Calculated properties

We ran r2SCAN+rVV10 on Y(BH$_4$)$_3$ in P$\bar{4}$3m, no. 215 and found that its volume per atom is 10.9 A^3/atom.
When potassium thallium tantalum sulfide (K$_2$TlTaS$_4$) in I$\bar{4}$2m, no. 121 is calculated with r2SCAN meta-GGA, the volume per atom is 29.1 A^3/atom.
We ran r2SCAN+U+rVV10 on MnBrCl in Pmn21 and found that its volume per atom is 24.1 A^3/atom.
We ran DFT (PBE) on the U-Cu-Sn compound UCuSn in P6$_3$/mmc, no. 194 and found that its volume per atom is 20.2 A^3/atom.
We ran r2SCAN meta-GGA on Ra$_3$SiO$_5$ in I4/mcm, no. 140 and found that its volume per atom is 18.1 A^3/atom.
We ran r2SCAN meta-GGA on NaGa(CO$_3$)$_2$ in R$\bar{3}$, no. 148 and found that its volume per atom is 10.1 A^3/atom.
We ran r2SCAN+rVV10 on YSiTe$_3$ in P2$_1$/c, no. 14 and found that its volume per atom is 30.1 A^3/atom.
Measurements on HfO2 (P21/c) find a volume of 11.53 Å³/atom (diffraction). When HfO2 in P4/nbm is calculated with HSE06 hybrid DFT, the volume per atom is 10.9 A^3/atom.
We ran r2SCAN meta-GGA on CsRbNa2H4 in Cmc21 and found that its volume per atom is 23.7 A^3/atom.
Experiment gives NaTiF4 (Pbcn) a volume of 13.21 Å³/atom (diffraction). We ran r2SCAN meta-GGA on sodium titanium fluoride (NaTiF$_4$) in Cmmm, no. 65 and found that its volume per atom is 13.1 A^3/atom.
We ran r2SCAN meta-GGA on Ca2Sn in P-62m and found that its volume per atom is 32.3 A^3/atom.
We ran HSEsol on rubidium mercury telluride (Rb$_2$Hg$_2$Te$_3$) in I4/mmm, no. 139 (non-spin-polarized) and found that its volume per atom is 35.3 A^3/atom.
When cesium strontium calcium bromide (Cs$_2$SrCaBr$_6$) in C2/m, no. 12 is calculated with optB86b-vdW, the volume per atom is 38.1 A^3/atom.
When potassium molybdenum nitride (K$_3$MoN$_3$) in C2/m, no. 12 is calculated with DFT (PBE), the volume per atom is 20.7 A^3/atom.
We ran r2SCAN+rVV10 on Zr2RuI2 in R-3m and found that its volume per atom is 27.1 A^3/atom.
When lanthanum gold antimonide (LaAu$_2$Sb) in R$\bar{3}$m, no. 166 (non-spin-polarized) is calculated with r2SCAN meta-GGA, the volume per atom is 24.4 A^3/atom.
When CsPaI6 in I41 is calculated with DFT (PBE), the volume per atom is 77.7 A^3/atom.
When the V-W-Os compound V$_8$W$_5$Os$_7$ in P4/mmm, no. 123 is calculated with r2SCAN meta-GGA, the volume per atom is 14.1 A^3/atom.
When vanadium manganese boride (VMnB$_4$) in P6/mmm, no. 191 is calculated with r2SCAN meta-GGA, the volume per atom is 7.8 A^3/atom.
We ran DFT (PBEsol) on LuBi(BO$_3$)$_2$ in P$\bar{1}$, no. 2 and found that its volume per atom is 11.7 A^3/atom.
We ran r2SCAN+rVV10 on CsCrH2F2 in R3m and found that its volume per atom is 18.8 A^3/atom.
We ran r2SCAN meta-GGA on lanthanum palladium antimonide (LaPd$_4$Sb$_{12}$) in Im$\bar{3}$, no. 204 and found that its volume per atom is 25.8 A^3/atom.
Experiment gives CuAlSe2 (I-42d) a volume of 21.54 Å³/atom (diffraction). When CuAu-ordered CuAlSe$_2$ is calculated with HSE06 hybrid DFT, the volume per atom is 21.9 A^3/atom.
We ran r2SCAN meta-GGA on copper oxide (Cu$_3$O$_4$) in C2/m, no. 12 and found that its volume per atom is 10.4 A^3/atom.
When cerium yttrium arsenide (CeY$_2$As$_3$) in P$\bar{3}$m1, no. 164 is calculated with r2SCAN meta-GGA, the volume per atom is 25.8 A^3/atom.
When rubidium manganese chloride (RbMnCl$_3$) in P6$_3$22, no. 182 is calculated with r2SCAN+U, the volume per atom is 32.8 A^3/atom.
We ran r2SCAN meta-GGA on the Lu-Fe-Sn compound Lu$_6$FeSn$_2$ in P$\bar{6}$2m, no. 189 and found that its volume per atom is 25.4 A^3/atom.
As measured, TiRh3 (Pm-3m) has a volume of 13.96 Å³/atom (diffraction). We ran DFT (PBE) on the Ti-Rh compound TiRh$_3$ in Pm$\bar{3}$m, no. 221 and found that its volume per atom is 14.2 A^3/atom.
We ran r2SCAN meta-GGA on RbMgRu$_4$SiAs$_3$ in I4/mmm, no. 139 and found that its volume per atom is 19.6 A^3/atom.
When FeAsSe in Pmn2$_1$, no. 31 is calculated with DFT (PBEsol), the volume per atom is 15.5 A^3/atom.
When potassium hafnium sulfide (K$_2$HfS$_3$) in C2/c, no. 15 is calculated with r2SCAN meta-GGA, the volume per atom is 25.1 A^3/atom.
In the lab, I (Cmce) shows a volume of 41.15 Å³/atom (100 K, diffraction). When I in I4/mmm, no. 139 is calculated with r2SCAN+D3, the volume per atom is 38.7 A^3/atom.